With hybrid DFT (HSE06), we obtain for a neutral Ga vacancy in GaAl3N4 [P-43m] (32-atom cell) a theoretical largest gap near EF of 2.383 eV, a theoretical HOMO-LUMO energy gap ΔEHL of 1.244 eV, a cell spin magnetic moment of 3 Bohr magnetons and a maximum spin magnetic moment on a single atom of 0.471 Bohr magnetons. In experiments on Al0.75Ga0.25N (alloy, wurtzite, P63mc), the band gap is 5.25 eV (film, 300 K, deep-UV photoluminescence).